Computed values

NaLuSi2O4(OH)4 (P1) by r²SCAN+rVV10 => ΔHf -2.37 eV/atom
K2ThCl6 (P21/c) by r²SCAN+rVV10 => volume per atom 31.2 A^3/atom
TaRuPt (I4mm) by r²SCAN => theoretical energy band gap 0.00 eV
TlNbO3 (C2/m) by HSE06 => theoretical Eg^dir 3.79 eV
MgVCl4 (P2/m) by r²SCAN+U => ΔHf -1.80 eV/atom
Cs2HgGeTe4 (I-42m) by r²SCAN+rVV10 => bulk modulus B0 19 GPa
U4Ga13 (Im-3m) by PBE => highest magnetic moment on any atom 2.19 μ_B, magnetization 0.00 T, Fermi-level spin polarization magnitude 0.0 %, energy of the lowest non-ferromagnetic order relative to the ferromagnetic state -119 meV per magnetic atom
LiMn6Ga4Sn2 (Amm2) by r²SCAN => ΔHf -0.16 eV/atom
Hf4SiBi2 (I4/mcm) by r²SCAN => volumetric mass density 12.31 g/cc, energy relative to competing phases 12 meV/atom, cohesive energy Ec 5.42 eV/atom, DOS at EF 0.73 per eV per atom
Zn(OH)F (P63mc) by r²SCAN+rVV10 => volumetric mass density 4.22 g/cc, cohesive energy Ec 3.76 eV/atom
V3FeAs2 (P-4m2) by PBEsol => theoretical energy band gap 0.00 eV
NaMn2FeO4 (I-42m) by r²SCAN+U => highest magnetic moment on any atom 4.00 μ_B, magnetization 0.55 T, energy of the lowest non-ferromagnetic order relative to the ferromagnetic state -212 meV per magnetic atom
ordered RhSb1.5P1.5 (R-3) by r²SCAN => volumetric mass density 6.71 g/cc, energy relative to competing phases 122 meV/atom, cohesive energy Ec 4.02 eV/atom
K2As3 (Fmmm) by PBE => volumetric mass density 3.03 g/cc, cohesive energy Ec 2.55 eV/atom
LaUTe4 (P4mm) by r²SCAN (remark: the magnetic order is undecided) => net spin moment 0.49 μ_B/atom
Ti3Fe2NiGe3 (Amm2) by r²SCAN => volumetric mass density 7.01 g/cc, energy relative to competing phases 32 meV/atom, cohesive energy Ec 4.97 eV/atom, DOS at EF 0.51 per eV per atom
Hf2Co11 (P-1) by r²SCAN => volume per atom 12.6 A^3/atom
Ra4SrUO8 (P-1) by HSE06 => theoretical energy band gap 3.52 eV
Ag2ZnSe2 (P-4m2) by r²SCAN+rVV10 => bulk modulus B0 68 GPa
Cs2Si2O3S2 (Cmc21) by HSE06 => theoretical energy band gap 5.04 eV
C15 HfV2, (311) surface by r²SCAN => surface formation energy 2.01 J m⁻²
MnHF (Pmn21) by r²SCAN => ΔHf -1.40 eV/atom
Ra2AcNbO6 (C2/m) by HSE06 with spin-orbit coupling => theoretical energy band gap 4.38 eV
(H3O)Cl·H2O (Pm) by optB86b-vdW => volume per atom 10.6 A^3/atom; vs experiment: H5ClO2 (P21/c): volume 9.90 Å³/atom (diffraction)
Ca5Mg12Al12 (I-43m) by r²SCAN => ΔHf -0.16 eV/atom
YCuS2 (Pnma) by r²SCAN => volumetric mass density 4.34 g/cc, cohesive energy Ec 5.08 eV/atom
Na2FeSiS4 (I222) by HSE06 => theoretical Eg^dir 3.26 eV
TlMnCrTe2 (I-4m2) by r²SCAN => volumetric mass density 6.64 g/cc, cohesive energy Ec 3.08 eV/atom
trirutile Cr2MoO6 by r²SCAN+U+rVV10 => net spin moment 0.00 μ_B/atom
Fe2Mo3O12 (Imm2) by r²SCAN+U => theoretical energy band gap 2.09 eV
BaZnGe2Se6 (P1) by PBEsol => theoretical energy band gap 1.29 eV
Ba4Co3O9 (Cm) by r²SCAN+U => net spin moment 0.00 μ_B/atom